First-principles data

r2SCAN+SOC run on Hf3Au2 in I4/mmm finished: atomic volume = 19.9 Å³/atom
DFT (r2SCAN) run on Sr2Mn2OSe2F2 in I4/mmm finished: largest single-site spin moment (m_max) = 4.133 μB
DFT (r2SCAN) run on BN in F-43m (remark: without LO-TO splitting) finished: top zone-centre optical mode = 1040 1/cm [experiment: highest zone-centre phonon 1054 cm⁻¹]
DFT (PBEsol) run on AlBP2 in P-4m2, -1.5% uniaxial strain along [110], other dimensions held finished: strain energy per atom = 2.087 meV atom⁻¹, applied uniaxial stress (σ > 0 for tension) = -2.614 GPa
DFT (r2SCAN) run on AgAuCdSiS4 in I-4 finished: directionally averaged hole effective mass (harmonic mean) = 0.859 m₀
DFT (PBEsol) run on TiFeO3 in R3c finished: lowest zone-centre optic mode frequency (negative when imaginary) = 135.2 1/cm
DFT (r2SCAN) run on MnReRh4Al6 in I4/mmm finished: DOS near EF (about ±0.4 eV) = 0.307 states/eV per atom, electron spin polarization in an energy window around EF = -20.27 %, highest Γ-point phonon frequency of the simulation cell = 403.6 1/cm, largest single-site spin moment (m_max) = 3.349 μB, MnRh2Al3–ReRh2Al3 mixing energy (P4/mmm endmembers as reference) = -40.96 meV atom⁻¹
DFT-LDA run on Na2SnGeBr6 in R3 finished: theoretical band-gap energy = 1.55 eV
DFT (r2SCAN) run on Sc2AgGa in P4/mmm finished: theoretical band-gap energy = 0.00 eV
HSE06+D3 run on ordered GaTe0.5S0.5 in P63mc, at 4 GPa finished: theoretical minimum direct band gap = 1.300 eV
r2SCAN-L run on LiCuP2 in C2/m finished: atomic volume = 17.7 Å³/atom
DD-RSH-CAM run on CaMg5Se6 in C2/m, at 4 GPa finished: theoretical minimum direct band gap = 3.976 eV